Computed values

PBE+D3(BJ) gives 1T-PtSe₂ (+0.8% equibiaxial strain in (0001)) a mean atomic volume of 19.9 Å³/atom. Experimentally, unstrained PtSe2 (P-3m1) has a volume of 20.18 Å³/atom (diffraction). DFT (PBEsol) gives SnSiO₄ (space group P2₁, #4) (-0.5% equibiaxial strain in (010)) a mean atomic volume of 14.6 Å³/atom. rev-vdW-DF2 predicts that TaMoSSe3 (space group P3m1) has a mean atomic volume of 20.6 Å³/atom. SevenNet-0 (machine-learned potential) predicts that FeCl₃ (space group Pm3̄m, #221) (at 2 GPa) has a mean atomic volume of 23.2 Å³/atom. When FeCl3 (R-3) at ambient pressure is measured, the volume is 23.04 Å³/atom (diffraction). PET-OMat-S+D3(BJ) (machine-learned potential) predicts that Ge₃SiO₈ (space group C2/m, #12) (+2.25% uniaxial strain parallel to [100]) has a mean atomic volume of 9.2 Å³/atom. DFT (PBEsol) predicts that Cs₂InScBr₆ (space group Fm3̄m, #225) has a mean atomic volume of 37.0 Å³/atom. DFT (PBE) gives rutile MoO₂ (space group P4₂/mnm, #136) (optimized at 5 GPa starting from the Pnnm phase) a mean atomic volume of 11.4 Å³/atom. When MoO2 (P42/mnm) at ambient pressure is measured, the volume is 11.02 Å³/atom (diffraction). DFT (PBEsol) gives GeZrO₄ (space group Pc, #7) a mean atomic volume of 10.5 Å³/atom. As measured, GeZrO4 (I41/a) has a volume of 10.41 Å³/atom (diffraction). PET-OMAD-S (machine-learned potential) predicts that GeSi₃ (space group P3̄m1, #164) has a mean atomic volume of 20.6 Å³/atom. DFT-LDA predicts that B4Ge (space group R-3m) has a mean atomic volume of 9.3 Å³/atom. rSCAN predicts that chalcopyrite CuGaS₂ has a mean atomic volume of 18.7 Å³/atom. Experimentally, it has a volume of 18.72 Å³/atom (diffraction). PW91 predicts that InGaN₂ (space group P4/mmm, #123) has a mean atomic volume of 11.5 Å³/atom.